Computed values

hexagonal WP in P-6m2
functional: GGA-PBEsol
average volume per atom: 14 Å3/atom
lab value: WP (Pnma): volume = 14.39 Å³/atom (diffraction)